In2AlPAs2 [P3m1] by r²SCAN => lattice constant a 4.167 Å, lattice constant c 10.22 Å, density 4.723 g/cm³, mean distance to the nearest neighbour 2.511 Å
ordered Sn0.125Si0.875 [P-4m2], ε_biax = -0.5% in the (001) plane by r²SCAN => lattice constant a 3.920 Å, lattice constant c 11.23 Å, density 3.034 g/cm³, mean distance to the nearest neighbour 2.389 Å, shortest distance from Sn to its first shell of neighbours 2.539 Å, longest distance from Sn to its first shell of neighbours 2.539 Å
2H-MoTe2, -1.5% strain applied along the [0001] axis by r2SCAN+rVV10 => lattice constant a 3.550 Å, lattice constant c 13.99 Å, density 7.635 g/cm³, mean distance to the nearest neighbour 2.723 Å, shortest distance from Te to its first shell of neighbours 2.723 Å, longest distance from Te to its first shell of neighbours 2.723 Å; vs lab value: unstrained MoTe2 (2H hexagonal, P63/mmc): a = 3.519, c = 13.963 Å (powder, 300 K, X-ray pair distribution function refinement); unstrained MoTe2 (hexagonal, P63/mmc): density = 7.7 g/cm³ (298 K)
CGe3 [R-3m], ε_biax = +2.4% in the (0001) plane by r²SCAN => lattice constant a 3.728 Å, lattice constant c 35.85 Å, density 5.307 g/cm³, mean distance to the nearest neighbour 2.144 Å, shortest distance from C to its first shell of neighbours 1.993 Å, longest distance from C to its first shell of neighbours 2.230 Å
AlO4P [I-4] by r²SCAN => lattice constant a 5.008 Å, lattice constant c 7.387 Å, density 2.186 g/cm³; vs lab value: a = 4.85, c = 6.6 Å (diffraction); AlO4P (berlinite, hexagonal, P3121): density = 2.618 g/cm³ (X-ray)
K2SSb2SeTe2 [P1] by HSE06 => lattice constant a 6.682 Å, lattice constant b 6.857 Å, lattice constant c 7.431 Å, density 3.811 g/cm³, mean distance to the nearest neighbour 2.778 Å, mean distance from K to its 5 nearest neighbours 3.430 Å
HfTaIn4 [P4/mmm], +2% biaxial strain in the (001) plane by r²SCAN => lattice constant a 4.365 Å, lattice constant c 7.230 Å, density 9.871 g/cm³, mean distance to the nearest neighbour 2.934 Å, shortest distance from Ta to its first shell of neighbours 3.086 Å, longest distance from Ta to its first shell of neighbours 3.089 Å
CsF6LiTi [P312] by r²SCAN => lattice constant a 5.251 Å, lattice constant c 6.487 Å, density 3.234 g/cm³, mean distance to the nearest neighbour 2.015 Å
HfSnS2Se2 [Pm] by r2SCAN+rVV10 => lattice constant a 6.098 Å, lattice constant b 3.706 Å, lattice constant c 6.524 Å, density 5.849 g/cm³, mean distance to the nearest neighbour 2.580 Å, β of the conventional cell 91.16 °
Ge3PtSr [I4mm], +3.6% strain applied along the [001] axis by r²SCAN => lattice constant a 4.459 Å, lattice constant c 10.47 Å, density 7.983 g/cm³, mean distance to the nearest neighbour 2.671 Å, shortest distance from Pt to its first shell of neighbours 2.507 Å, longest distance from Pt to its first shell of neighbours 2.517 Å; vs lab value: unstrained Ge3PtSr (I4mm): a = 4.486, c = 10.136 Å (X-ray powder diffraction)
Al3NiRu2 [P-3m1] by r²SCAN => lattice constant a 4.165 Å, lattice constant c 5.080 Å, density 7.436 g/cm³, mean distance to the nearest neighbour 2.521 Å, shortest distance from Ni to its first shell of neighbours 2.540 Å, longest distance from Ni to its first shell of neighbours 2.554 Å
Ag2AlBS4 [I-4], ε_biax = +1.5% in the (001) plane by r²SCAN => lattice constant a 5.674 Å, lattice constant c 9.338 Å, density 4.218 g/cm³, mean distance to the nearest neighbour 2.146 Å, shortest distance from Al to its first shell of neighbours 2.268 Å, longest distance from Al to its first shell of neighbours 2.268 Å
TaVAl [Imma] by r²SCAN => lattice constant a 4.970 Å, lattice constant b 5.079 Å, lattice constant c 7.310 Å, density 9.320 g/cm³, mean distance to the nearest neighbour 2.654 Å, mean distance from Ta to its 16 nearest neighbours 3.007 Å
Cd5SeTe4 [Imm2] by r²SCAN => lattice constant a 4.580 Å, lattice constant b 22.91 Å, lattice constant c 6.458 Å, density 5.644 g/cm³, mean distance to the nearest neighbour 2.767 Å
AlCuSTe [Cc], ε_biax = +2% in the (001) plane by r²SCAN => lattice constant a 8.161 Å, lattice constant b 8.161 Å, lattice constant c 6.769 Å, density 4.551 g/cm³, mean distance to the nearest neighbour 2.384 Å, shortest distance from Te to its first shell of neighbours 2.607 Å
CaKO4RbSn [P2/m], ε_biax = +1.5% in the (001) plane by r²SCAN => lattice constant a 5.960 Å, lattice constant b 3.395 Å, lattice constant c 6.483 Å, density 4.598 g/cm³, mean distance to the nearest neighbour 2.314 Å, shortest distance from Rb to its first shell of neighbours 2.863 Å
ordered Sn0.25Si0.75 [Pmma], -2% strain applied along the [001] axis by r²SCAN => lattice constant a 4.015 Å, lattice constant b 4.073 Å, lattice constant c 11.30 Å, density 3.648 g/cm³, mean distance to the nearest neighbour 2.424 Å, shortest distance from Si to its first shell of neighbours 2.382 Å
GaAlB3N5 [R3m], at 10 GPa by HSE06 => lattice constant a 2.762 Å, lattice constant c 34.17 Å, density 4.395 g/cm³, mean distance to the nearest neighbour 1.605 Å, shortest distance from B to its first shell of neighbours 1.490 Å, longest distance from B to its first shell of neighbours 1.675 Å
O6SnSr2Ti [I4/m] by r²SCAN => lattice constant a 5.598 Å, lattice constant c 8.026 Å, density 5.781 g/cm³, mean distance to the nearest neighbour 2.099 Å
HgZn4SeTe4 [Cm], +1.5% biaxial strain in the (001) plane by HSE06 => lattice constant a 22.92 Å, lattice constant b 4.402 Å, lattice constant c 6.027 Å, density 5.963 g/cm³, mean distance to the nearest neighbour 2.620 Å, shortest distance from Te to its first shell of neighbours 2.660 Å
Pb3Se3SnTe [R3m], ε_biax = -1% in the (0001) plane by r²SCAN => lattice constant a 4.358 Å, lattice constant c 43.87 Å, density 7.626 g/cm³, mean distance to the nearest neighbour 3.029 Å, shortest distance from Pb to its first shell of neighbours 3.006 Å, longest distance from Pb to its first shell of neighbours 3.311 Å
CrSe [P63/mmc] by PBEsol => lattice constant a 3.668 Å, lattice constant c 5.809 Å, density 6.425 g/cm³, mean distance to the nearest neighbour 2.568 Å, mean distance from Cr to its 6 nearest neighbours 2.568 Å; vs lab value: a = 3.69 Å (α hP4), density = 6.1 g/cm³ (hexagonal, 298 K)
MgZnSi2P4 [I-4] by HSE06 => lattice constant a 5.540 Å, lattice constant c 10.41 Å, density 2.803 g/cm³, mean distance to the nearest neighbour 2.303 Å, mean distance from P to its 4 nearest neighbours 2.356 Å
GaAl2P2As [I-4m2], +4.5% biaxial strain in the (001) plane by r²SCAN => lattice constant a 4.088 Å, lattice constant c 15.88 Å, density 3.260 g/cm³, mean distance to the nearest neighbour 2.424 Å, shortest distance from P to its first shell of neighbours 2.413 Å, longest distance from P to its first shell of neighbours 2.424 Å